hexagonal Cd₅Zn (P6̄m2), lattice parameters set to Mg₅Zn values
functional: PBEsol
calculated band gap: 0.00 eV

trigonal Hf₂S₃Te (P3m1)
functional: r2SCAN-L
remark: doubtful: it includes the strain energy of another functional's geometry
energy of formation: -1.55 eV per atom

cubic cuprous oxide (Cu₂O) (Fm3̄m)
functional: HSE06
remark: without LO-TO splitting
top optical phonon: 100 cm⁻¹
lab value: Cu2O (cuprite, Pn-3m): highest zone-centre phonon = 605 cm⁻¹ (single crystal, infrared reflectance with Kramers-Kronig transformation)

cubic VCo (Pm3̄m), lattice parameters set to VRu values
functional: LDA
net moment: 0.93 μB per atom

orthorhombic La₃P₂Te (Immm)
functional: HSE06
elastic Debye temperature: 292.7 K

tetragonal Sr₄Bi₂O (I4/mmm)
functional: HSE06
calculated smallest direct gap: 1.617 eV

PdPtSi (F-43m)
functional: r2SCAN
remark: without LO-TO splitting
top optical phonon: 325 cm⁻¹

rhombohedral NaScS₂ (R3̄m)
functional: HSE06
calculated smallest direct gap: 3.697 eV

hexagonal BaInBO₃F₂ (P6₃/m)
functional: HSE06
remark: doubtful
hole mass (harmonic mean over directions): 2.780 m_e

cubic HfZrNi₄ (F4̄3m)
functional: MACE-MPA-0 (machine-learned potential)
shear modulus (Hill average): 70.22 GPa
Young's modulus (Hill average): 184.1 GPa
elastic constant C11: 238.7 GPa
elastic constant C12: 124.3 GPa
elastic constant C44: 80.51 GPa
Poisson's ratio (Hill average): 0.311

CoCuAl4 (R-3m)
functional: MS0
energy of formation: -0.26 eV per atom

trigonal KAgSnCl₆ (P312)
functional: PBEsol
shear modulus (Hill average): 4.80 GPa
Young's modulus (Hill average): 12.99 GPa
elastic constant C11: 29.69 GPa
elastic constant C12: 19.31 GPa
elastic constant C13: 9.96 GPa

hexagonal AlB₂N₃ (P6₃mc)
functional: PET-OMAD-S (machine-learned potential)
volume: 7.4 Å³ per atom

tetragonal BeZnGeSiAs₄ (I4̄)
functional: HSE06
calculated smallest direct gap: 1.815 eV
hole mass (harmonic mean over directions): 0.196 m_e
shear modulus (Hill average): 52.36 GPa
Young's modulus (Hill average): 127.9 GPa
elastic constant C11: 126.3 GPa
elastic constant C12: 50.91 GPa

orthorhombic YAgTeSe (Cmm2)
functional: MACE-MPA-0 (machine-learned potential)
bulk modulus: 42 GPa

trigonal TaPt₂SSe₅ (P3m1), pressure: 1 GPa
functional: rVV10
remark: without LO-TO splitting
top optical phonon: 303 cm⁻¹

trigonal Hf₂Pt₂Se₇Te (P3m1)
functional: vdW-DF3-opt1
volume: 23.2 Å³ per atom

tetragonal AuLiCuPSe₄ (I4̄)
functional: HSE06
volume: 22.4 Å³ per atom

trigonal TiWC (P31m)
functional: r2SCAN
energy of formation: -0.55 eV per atom

monoclinic In₂B₂N₂SbAs (Cm)
functional: r2SCAN
energy of formation: -0.02 eV per atom

trigonal MgBeZnTe₃ (P3m1)
functional: r2SCAN
remark: without LO-TO splitting
top optical phonon: 455 cm⁻¹

cubic gold (Au) (Fm3̄m), under uniaxial strain of -0.75% in the [111] direction
functional: LDA
calculated band gap: 0.00 eV
lab value: unstrained Au (Fm-3m): band gap = 0 eV (a metal, no gap)

rhombohedral AuRhS₂ (R3̄m)
functional: r2SCAN
calculated smallest direct gap: 1.371 eV

trigonal BaScPd₂Ga₂ (P3̄m1)
functional: PBEsol
resistivity times mean free path, ρλ (along c): 21.33 10⁻¹⁶ Ω m²
Poisson's ratio (Hill average): 0.384
longitudinal speed of sound in a polycrystal: 3.659 km/s
transverse speed of sound in a polycrystal: 1.587 km/s
elastic Debye temperature: 192.1 K

KLi2As (R3m)
functional: LDA
remark: doubtful: the gap is so narrow that the bands may be inverted
mean electron mass: 0.14 electron masses

Zr2SiAsTe2 (P-4m2), +0.75% biaxial strain in the (001) plane
functional: r2SCAN+rVV10
density of states within about 0.2 eV of the Fermi level: 0.228 states/eV per atom
energy relative to the unstrained cell: 1.369 meV/atom
mean in-plane stress, positive in tension: 1.298 GPa

Hf2Ti2C3 (I4/mmm)
functional: r2SCAN
resistivity at 300 K: 50.5 μΩ cm

rhombohedral MoW₂B₆ (R3̄m)
functional: HSE06
volume: 8.7 Å³ per atom

orthorhombic Be₂CdS₂Se (Cmc2₁)
functional: PBEsol
bulk modulus: 79 GPa

orthorhombic MgPb₂Sn₂Te₅ (Imm2)
functional: HSE06
volume: 32.0 Å³ per atom

η-Ti3N2 (R-3m), at 5 GPa
functional: r2SCAN
change in volume: -2.143 %

tetragonal Hf₂WRu (P4/mmm)
functional: SevenNet-l3i5 (machine-learned potential)
volume: 17.8 Å³ per atom